Calculated properties

At the DFT-HSE06 level, orthorhombic Na2CdSnS4 (Pmn21) shows a theoretical least direct gap of 2.77 eV, a theoretical band gap with spin-orbit coupling of 2.77 eV, a density of 3.10 g/cm³ and an energy above competing phases of 6 meV/atom.
According to DFT-HSE06, trigonal Rb3ScV2O8 (P-3m1) has a theoretical least direct gap of 4.83 eV.
At the DFT-HSE06 level, Tl2ZnTe2 (Ibam) shows a theoretical least direct gap of 1.39 eV.
At the DFT-HSE06 level, trigonal Ga2V4O9 (P-3c1) shows a theoretical least direct gap of 2.32 eV.
At the DFT-HSE06 level, tetragonal MgHgZn2Se4 (I-4) shows a theoretical least direct gap of 1.92 eV.
According to DFT-HSE06, orthorhombic Bi3TaO7 (C2221) has a theoretical least direct gap of 3.52 eV.
According to HSE06+D3, β-InSe (P63/mmc) has a theoretical least direct gap of 1.21 eV, a theoretical band gap with spin-orbit coupling of 1.18 eV, a density of 5.69 g/cm³ and an energy above competing phases of 9 meV/atom. Measurements on InSe (P63/mmc) find a band gap of 1.28 eV, a band gap of 1.34 eV (12 K, photoluminescence) and a density of 5.55 g/cm³ (hexagonal).
According to DFT-HSE06, monoclinic Cu2ZnSiSe2S2 (C2) has a theoretical least direct gap of 2.46 eV and a theoretical band gap with spin-orbit coupling of 2.43 eV.
According to DFT-HSE06, monoclinic LaNb7O12 (P21/c) has a theoretical least direct gap of 1.21 eV.
According to DFT-HSE06, CdZnSe2 (I-42d) has a theoretical least direct gap of 1.86 eV and a theoretical band gap with spin-orbit coupling of 1.73 eV. In experiments on CdZnSe2 (alloy, F-43m), the band gap is 2.1 eV (experimental value quoted from Adachi's 2009 compilation).
According to DFT-HSE06, orthorhombic BaErAuSe3 (Cmcm) (remark: 4f levels left out) has a theoretical least direct gap of 2.17 eV.
At the DFT-HSE06 level, Ag2InGaO4 (P2/m) shows a theoretical least direct gap of 1.78 eV.
At the DFT-HSE06 level, InGaSb2 (I-42d) shows a theoretical least direct gap of 0.47 eV. Measurements on Ga0.5In0.5Sb (alloy, F-43m) find a band gap of 0.34 eV.
At the r2SCANh level, trigonal CaTiTeO6 (P312) shows a theoretical least direct gap of 4.39 eV, a theoretical band gap with spin-orbit coupling of 4.07 eV, a density of 4.52 g/cm³ and an energy above competing phases of -27 meV/atom.
At the DFT-HSE06 level, CaBi4O9 (P2/c) shows a theoretical least direct gap of 2.37 eV and a theoretical band gap with spin-orbit coupling of 2.13 eV.
At the DFT-HSE06 level, rutile HfO2 (P42/mnm) shows a theoretical least direct gap of 5.63 eV. In the lab, HfO2 (monoclinic, P21/c) shows a smallest direct gap of 5.61 eV (powder, 300 K, diffuse reflectance).